Task: estimate the r²SCAN result for the (010) surface of In3P2Sb [No. 44] (film thickness 12.9 Å).
Answer: CBM depth below vacuum 4.03 eV

Task: estimate the MACE-MPA-0 (machine-learned potential) result for Ga5As3Sb2 [No. 160].
Answer: V/N 26.1 A^3/atom

Task: estimate the PBE+D3(BJ) result for 1T-hafnium disulphide.
Answer: V/N 21.7 A^3/atom

Q: What does PET-MAD-S 1.6 (machine-learned potential) give for B2 NiAl [Pm-3m]?
A: The V/N is 11.7 A^3/atom.
Experiment gives NiAl (Pm-3m) a volume of 11.96 Å³/atom (diffraction).

Task: estimate the PET-OMat-S (machine-learned potential) result for Al3AsPSb [C2221].
Answer: G_H 35.72 GPa, isotropic Young's modulus in the Voigt–Reuss–Hill (VRH) scheme 90.40 GPa, highest zone-center phonon frequency of the computed cell 390.4 cm-1, mixing energy relative to Al3As2Sb and Al3P2Sb in the I-4m2 structure -0.021 meV atom⁻¹, polycrystalline Poisson's ratio ν (Hill average) 0.265 and Vickers hardness (empirical model) 5.394 GPa

Q: What does MACE-MPA-0+D3(BJ) (machine-learned potential) give for a H dopant on an O site (HO) (site 2 of 4) in yttrium tantalate [No. 4] (1 out of 16)?
A: The energy of substitution is 4.72 eV.

Task: estimate the PBE+D3(BJ) result for a neutral S vacancy (VS) (site 2 of 3) in Zr2S3Se [No. 164] (36-atom host supercell) (remark: doubtful: the moment doesn't fit the electron count, so bands are partly filled on this k-mesh).
Answer: total spin moment m_s of the cell 1.492 μ_B and largest local magnetic moment (spin contribution) 0.278 μ_B

Task: estimate the r²SCAN result for CoFe3B2 [No. 42] (remark: doubtful: it includes the strain energy of another functional's geometry).
Answer: formation enthalpy -0.18 eV atom⁻¹

Q: What does PBEsol give for a Sn dopant on a Sb site (SnSb) in Ti4Sb3 [No. 220] (1 out of 12)?
A: The density of states within about 0.4 eV of the Fermi energy is 0.891 states/eV per atom.

Task: estimate the PBEsol result for the (11-20) surface of SnGe [No. 166] (hydrogen-terminated film, 4.3 Å thick).
Answer: surface energy γ relative to the bulk crystal and gas-phase H2 0.312 J/m2

Q: What does MACE-MPA-0 (machine-learned potential) give for the (001) surface of tetragonal BaO2 [I4/mmm] (16.9 Å film)?
A: The surface energy is 0.40 J/m2.

Task: estimate the PBE+D3 result for the (100) surface of GaAlN2 [Pmn21] (9.4 Å film) (remark: doubtful: it includes the strain energy of another functional's geometry).
Answer: surface energy 2.42 J/m2